Q: What does BEEF-vdW give for SrCaZnBiAs (Cmc2_1, no. 36)?
A: The theoretical band gap is 0.19 eV.

Task: estimate the RS-DDH+SOC result for LaBiIn2O6 (Imm2).
Answer: theoretical band gap 3.79 eV

Q: What does hybrid DFT (HSE06) give for Ga4N3P (P3m1, no. 156)?
A: The theoretical band gap is 0.00 eV.

Q: What does SCAN0 give for Be3CdTe4 (P-43m, no. 215)?
A: The theoretical band gap is 3.43 eV.

Q: What does HISS give for InSnCu4 (F-43m, no. 216) (fixed InNbCu4 cell)?
A: The theoretical band gap is 0.00 eV.

Q: What does PBEsol+D3 give for GaAlO3 (R3m, no. 160) (pressurized to 0.5 GPa)?
A: The theoretical band gap is 1.80 eV.
Experiment gives GaAlO3 (alloy, R-3c) a band gap of 6.45 eV (film, XPS energy-loss onset).

Task: estimate the hybrid DFT (HSE06) result for Ga4Al3Sb4As3 (R3m, no. 160).
Answer: theoretical band gap 0.33 eV

Q: What does hybrid DFT (HSE06) give for Sn4GeSi3 (R3m) (remark: doubtful)?
A: The theoretical band gap is 0.29 eV.

Task: estimate the hybrid DFT (HSE06) result for Sc2Te3 (C2/c, no. 15).
Answer: theoretical band gap 0.57 eV

Q: What does HISS+SOC give for HgCd2S2Se (R3m) (on the lattice of HgMg2S2Se)?
A: The theoretical band gap is 1.38 eV.

Task: estimate the hybrid DFT (HSE06) result for ScAgCuMg (F-43m, no. 216).
Answer: theoretical band gap 0.00 eV

Q: What does hybrid DFT (HSE06) give for ZrGeS3Te (P3m1)?
A: The theoretical band gap is 0.00 eV.

Q: What does QSGW give for Hf2N2Se (P-3m1, no. 164)?
A: The theoretical band gap is 1.74 eV.

Q: What does DFT (PBEsol) give for Zr2TaSiC4 (P3m1, no. 156) (ε_biax = +3% in the (11-20) plane, all other strains zero)?
A: The theoretical band gap is 0.00 eV.

Task: estimate the DFT (r2SCAN) result for AlSb.
Answer: theoretical band gap 1.50 eV
As measured, it has a band gap of 1.6 eV.

Task: estimate the r2SCAN+rVV10 result for stannite-type Ag2ZnSnS4 (+0.5% (001) biaxial strain).
Answer: theoretical band gap 0.63 eV

Task: estimate the DFT (PBEsol) result for GePb3C3Sn (Cm, no. 8).
Answer: theoretical band gap 0.00 eV

Q: What does hybrid DFT (HSE06) give for Li2MgHgF6 (R3, no. 146)?
A: The theoretical band gap is 5.00 eV.

Q: What does HSE12s+SOC give for ZrCu3S4 (P-43m) (on the lattice of TiCu3S4)?
A: The theoretical band gap is 0.00 eV.

Task: estimate the hybrid DFT (HSE06) result for In5GaAs6 (C222, no. 21).
Answer: theoretical band gap 0.51 eV

Task: estimate the DD-PBE0 result for SrPbF6 (R-3, no. 148).
Answer: theoretical band gap 7.27 eV

Q: What does DFT (PBEsol) give for ZrPt2Ga (P6_3/mmc, no. 194)?
A: The theoretical band gap is 0.00 eV.

Q: What does WC give for Cd2STe (P-4m2, no. 115)?
A: The theoretical band gap is 0.40 eV.

Q: What does hybrid DFT (HSE06) give for V6CO2 (P-31m) (on the lattice of Ti6CO2)?
A: The theoretical band gap is 0.00 eV.